First-principles data

fluorite CaF2, -1.5% axial strain in the [111] direction
functional: GW (G0W0@r2SCAN)
theoretical band gap: 10.86 eV
measured: unstrained CaF2 (Fm-3m): band gap = 12.0 eV

CdBe3S3Se (space group Pmm2)
functional: TM
theoretical band gap: 2.59 eV

MgZnTe2 (space group P-4m2), +1.5% biaxial strain in the (100) plane, other dimensions held
functional: HSE06
theoretical band gap: 2.32 eV

RaSrBiAsO6 (space group R3), constrained to the BaSrBiAsO6 lattice
functional: HISS+SOC
theoretical band gap: 2.91 eV

STe2 (space group Fmmm)
functional: HSE06+D3(BJ)
theoretical band gap: 0.00 eV

Ca2AgO6I (space group R3), +1.5% uniaxial strain along [1-100]
functional: DD-r2SCANH
theoretical band gap: 4.06 eV

Cd4HgSTe4 (space group R3m)
functional: PBEsol
theoretical band gap: 0.00 eV

Mg2BeCdS4 (space group R3m)
functional: r2SCAN0
theoretical band gap: 4.24 eV

BiSbO3 (space group Pna2_1)
functional: CAM-B3LYP
theoretical band gap: 6.24 eV

TaGeSi (space group C2/c)
functional: HSE06
theoretical band gap: 0.00 eV
measured: TaGeSi (phase not stated): band gap = 0 eV (metallic, no gap)

Ba2Cu2In (space group Immm)
functional: HSE06
theoretical band gap: 0.00 eV

CuAgIn2S2Se2 (space group P1)
functional: HSE06
theoretical band gap: 1.06 eV

TaMn (space group Pm-3m)
functional: HSE06
theoretical band gap: 0.00 eV

BaPt2As (space group I-42d), pressure: 1 GPa
functional: HSE06
theoretical band gap: 0.00 eV

MgZn2S3 (space group P3m1), (0001)-plane biaxial strain: -0.5%
functional: DD-r2SCANH
theoretical band gap: 4.19 eV

SrZn2O3 (space group Immm)
functional: LDA
theoretical band gap: 1.32 eV